crystal  symmetry  system  theory  result  expt.
Zn4S2SeTe  No. 6  -  HISS  calculated electronic band gap 2.04 eV  -
AgAlSe2  P-4m2  +3% biaxial strain in the (001) plane  PET-MAD-S 1.6 (machine-learned potential)  average volume per atom 25.1 Å3/atom  unstrained AgAlSe2 (I-42d): volume = 23.83 Å³/atom (diffraction)